First-principles data

Compound, Space group, System, Functional, Remark, Result, measured
rhombohedral Rb2AuF, No. 166, -, GGA-PBEsol, -, calculated energy band gap 1.78 eV, -
trigonal VSnS2Se2, No. 164, -, rVV10, -, electronic density of states near the Fermi level (within about 0.2 eV) 0.318 states/eV per atom; spin polarisation of the electronic states near the Fermi level 81.47 %; shear modulus (VRH average) 20.26 GPa; Young's modulus E in the Hill approximation 51.80 GPa; c11 108.2 GPa; c12 37.73 GPa, -
CdGa2O4, P-42m, -, MS2, -, calculated minimum direct band gap 1.700 eV, "CdGa2O4 (Fd-3m): band gap = 3.5 eV (powder, diffuse reflectance)"
hexagonal BaZnGa, No. 194, lattice parameters set to SrZnGa values, HSE06 hybrid DFT, doubtful: it relaxed to a cell whose proportions differ from the given one's by over 8%, electronic density of states near the Fermi level (within about 0.2 eV) 0.686 states/eV per atom, -
monoclinic NiFe5, No. 10, -, HSE06 hybrid DFT, -, magnetic moment per atom 2.63 μ_B/atom, -
orthorhombic Ag4Cd, No. 71, -, HSE06 hybrid DFT, -, formation energy -0.04 eV atom⁻¹, -
Ge5C3, Cm, -1% biaxial strain in the (001) plane, v2-sregTM, -, electronic density of states near the Fermi level (within about 0.2 eV) 0.116 states/eV per atom, -
trigonal Y2AlGaW2O12, No. 147, lattice parameters set to Sc2AlGaW2O12 values, GGA-PBEsol, -, lowest optical phonon frequency at Γ (imaginary shown as negative) 124.7 cm^-1; mean high-frequency relative permittivity 4.941; zero-frequency electronic refractive index (directional average) 2.223; Δn (n_e − n_o) -0.059, -
monoclinic Rb2HSeI, No. 11, -, GGA-PBEsol, -, lowest optical phonon frequency at Γ (imaginary shown as negative) 25.13 cm^-1; mean high-frequency relative permittivity 3.021; zero-frequency electronic refractive index (directional average) 1.738, -
monoclinic NaAsS2, No. 15, -, GGA-PBEsol, -, average volume per atom 21.7 Å3/atom, NaAsS2 (P21/c): volume = 23.13 Å³/atom (diffraction)
rhombohedral In3Te4, No. 166, +0.75% uniaxial strain parallel to [1-100], DFT-LDA, -, average volume per atom 29.6 Å3/atom, -
orthorhombic Li2H6SO3, No. 38, -, r2SCAN meta-GGA, -, hole effective mass (harmonic mean over directions) 1.248 m₀, -
orthorhombic MgS2, No. 58, -, DD-r²SCANH, -, calculated energy band gap 3.58 eV, -
tetragonal InAl2NP2, No. 119, -1.5% uniaxial strain parallel to [001], TASK, -, calculated minimum direct band gap 1.261 eV, -
Pt2CuZn, Pmmm, -, WC, -, average volume per atom 13.7 Å3/atom, -
MgHfO3, R-3, -, SevenNet-0 (machine-learned potential), -, lowest optical phonon frequency at Γ (imaginary shown as negative) 116.1 cm^-1, -
orthorhombic In2B2AsSb3, No. 25, -, HSE06 hybrid DFT, -, average volume per atom 24.2 Å3/atom, -
cubic ScNi4Ag, No. 216, -, OFR2, -, formation energy -0.31 eV atom⁻¹, -
Ga7P3As4, R3m, -, r2SCAN meta-GGA, -, m_e* 0.18 m₀, -
tetragonal MnAu4, No. 87, lattice parameters set to TiAu4 values, WC, -, electronic density of states near the Fermi level (within about 0.2 eV) 0.321 states/eV per atom; spin polarisation of the electronic states near the Fermi level -6.39 %; largest on-site spin moment 4.037 μB, "unstrained MnAu4 (I4/m): ordered moment = 4.15 μB (for Mn, ordered alloy)"
Mg2STe, R3m, +3% biaxial strain in the (0001) plane, r2SCAN meta-GGA, -, lowest optical phonon frequency at Γ (imaginary shown as negative) 68.58 cm^-1; average lattice thermal conductivity at 300 K 9.361 W/m-K; κ_lat ⊥ c at 300 K 9.996 W/m-K; lattice thermal conductivity in the c direction at 300 K 8.092 W/m-K; orientation-averaged phonon thermal conductivity at 300 K for isotopically pure material 9.863 W/m-K, -
rhombohedral BiAlSe3, No. 160, -, r²SCAN+rVV10, -, average volume per atom 25.0 Å3/atom, -
monoclinic PdTeIBr, No. 11, -, r²SCAN+D3(BJ), -, formation energy -0.50 eV atom⁻¹, -
monoclinic SrAl2O4, No. 11, -, AM05, doubtful, hole effective mass (harmonic mean over directions) 1.040 m₀, -